Simulation summary

With PBEsol+U, we obtain for chalcopyrite CuGaSe2 a cell volume per atom of 22 Å³ per atom. As measured, CuGaSe2 (I-42d) has a volume of 21.76 Å³/atom (293 K, diffraction).